DFT results

monoclinic ScGaN2 in #10; GGA-PBEsol; frequency of the lowest Γ-point optical mode (negative values denote imaginary frequencies): 99.73 cm⁻¹
In3Ga5Sb8 in P3m1; HSE06; calculated direct band gap: 0.183 eV
MgO, +2.4% equibiaxial strain in (110); HSE06; calculated direct band gap: 6.059 eV [lab value: unstrained MgO (Fm-3m): band gap 7.6 eV]
orthorhombic Ir5Si in #65; GGA-PBEsol; frequency of the lowest Γ-point optical mode (negative values denote imaginary frequencies): 84.84 cm⁻¹
trigonal V6N2O in #162; r²SCAN; bulk resistivity at room temperature: 31.1 μΩ-cm
hexagonal SiO2 in #182, uniaxial strain ε = +1.6% along [0001]; HSE06; average volume per atom: 16.0 A^3/atom [lab value: unstrained SiO2 (P3121): volume 12.56 Å³/atom (diffraction)]
HfTiMnRh in P4mm; GGA-PBEsol; near-Fermi-level density of states (DOS, window half-width ≈ 0.2 eV): 0.265 states/eV per atom; Fermi velocity averaged over the Fermi surface: 3.790 10⁵ m/s; Hill shear modulus: 80.08 GPa; Young's modulus (Voigt–Reuss–Hill average): 211.8 GPa; single-crystal elastic constant C11: 349.1 GPa; single-crystal elastic constant C12: 108.4 GPa
rhombohedral Zr3SeS5 in #146, -1% equibiaxial strain in (0001); r²SCAN+D3(BJ); calculated direct band gap: 1.545 eV
K2InF5 in P4/mmm; GGA-PBEsol; heat of formation: -2.64 eV atom⁻¹
LaNiPdAs2 in I-4m2; HSE06; near-Fermi-level density of states (DOS, window half-width ≈ 0.2 eV): 0.271 states/eV per atom
ZrGe2O6 in P-31m, +2.25% shear strain between [11-20] and [0001]; r²SCAN; low-frequency dielectric constant: 20.9
Pd3PtS8 in P-3m1; r²SCAN+D3(BJ); average volume per atom: 17.8 A^3/atom
6H hexagonal perovskite Ba3SrTa2O9; r²SCAN; average volume per atom: 16.5 A^3/atom [lab value: volume 16.35 Å³/atom (diffraction)]
tetragonal TaRu2Cu in #119; HSE06; calculated Eg: 0.00 eV
monoclinic RbVOBr2Cl2 in #5; r²SCAN; calculated Eg: 1.06 eV
trigonal Cd2SeS in #156, superlattice period 4 + 4; r²SCAN; average volume per atom: 27.1 A^3/atom
orthorhombic MnPd2 in #71; HSE06 (remark: not the ground state); bulk elastic modulus: 133 GPa
hexagonal Mg2V3O8 in #186; GGA-PBEsol; largest local magnetic moment (spin contribution): 0.765 μB
monoclinic Cd3HgSTe3 in #6; PET-OMAD-S (machine-learned potential); heat of formation: -0.34 eV atom⁻¹
Sr2Ca2As2S in I4/mmm; r²SCAN-L; electron effective mass m*: 0.35 m_0
hexagonal YCO3F in #189; GGA-PBEsol; reciprocal of the direction-averaged inverse hole effective mass: 1.986 m_0; highest Γ-point phonon frequency of the simulation cell: 1484 cm⁻¹
L21 NbFe2Al, ε_biax = +2% in the (110) plane, all other strains zero; LC-ωPBE; calculated Eg: 5.52 eV
BaTiAs2 in P63/mmc, +2.4% biaxial strain in the (0001) plane; GGA-PBEsol (remark: doubtful); energy relative to the unstrained structure: 6.918 meV/atom
cubic HfCu3S4 in #215; vdW-DF2 (remark: without LO-TO splitting); ω_max(Γ): 347 cm⁻¹